GGA-PBEsol gives KCrF2Cl2 (P4/mmm) (remark: not the ground state) a highest spin moment of any atom of 2.348 Bohr magnetons.
HSEsol gives ordered Cs1.5Rb1.5Bi (P3m1) a calculated bandgap energy of 0.23 eV.
As measured, HfSiO4 (I41/amd) has a Young's modulus of 297 GPa (powder, nanoindentation). r²SCAN gives HfSiO4 (Cmmm) an isotropic shear modulus μ (Hill approximation) of 146.3 GPa, a Young's modulus (Voigt–Reuss–Hill average) of 372.0 GPa, a Hill-averaged Poisson ratio of 0.272, a polycrystalline P-wave velocity of 7.923 km s⁻¹ and an aggregate shear-wave velocity VS of 4.436 km s⁻¹.
r²SCAN predicts that CsRbNaYCl6 (F-43m) (-2.4% biaxial strain in the (001) plane) has a calculated smallest valence-to-conduction band gap at the same k-point of 5.591 eV.
r2SCANh predicts that GeH4 (C2/c) has a calculated bandgap energy of 2.01 eV.
HSE gives MnNi3Te2Se2 (Cmm2) a DOS near EF (about ±0.2 eV) of 0.324 states/eV per atom.
GLLB-SC predicts that Zn2HgS2Te (I-4m2) (at 1.5 GPa) has a CBM effective mass of 0.11 m_0.
GGA-PBEsol gives Cd2LaRh (Cmcm) a DOS near EF (about ±0.2 eV) of 0.549 states/eV per atom.